Computed values

When Ca4 F4 Se1 Te1 (space group Cmmm) is calculated with DFT-HSE06, the atomic volume is 18.7 Å³/atom. When CaTeO4 (space group P2/c) is calculated with r²SCAN+D3(BJ)-ATM, the atomic volume is 13.0 Å³/atom. In experiments on CaTeO4 (Pna21), the volume is 16.87 Å³/atom (293 K, diffraction). When the Fe-Co-Sn compound FeCo3Sn8 (space group P422) is calculated with DFT-r2SCAN (remark: doubtful: a missing or small moment may come from starting with too little spin, or none), the atomic volume is 18.0 Å³/atom. When the Ta-Mo-Co compound TaMoCo6 (space group P4/mmm) is calculated with r²SCAN+rVV10, the atomic volume is 11.4 Å³/atom. When Sn3TeSeI2 (space group Cm) is calculated with PET-OMAD-S (machine-learned potential), the atomic volume is 34.5 Å³/atom. When Ca1 O6 Se1 Sn1 (space group P312) is calculated with SevenNet-0 (machine-learned potential), the atomic volume is 13.2 Å³/atom. When ordered Cs0.5Rb0.5VN2 (space group F-43m) (+1% uniaxial strain along [110]) is calculated with DFT-PBEsol, the atomic volume is 17.6 Å³/atom. When ordered In0.5Ga0.5P (space group P3m1) (-2.25% uniaxial strain along [1-100]) is calculated with DFT-r2SCAN, the atomic volume is 22.7 Å³/atom.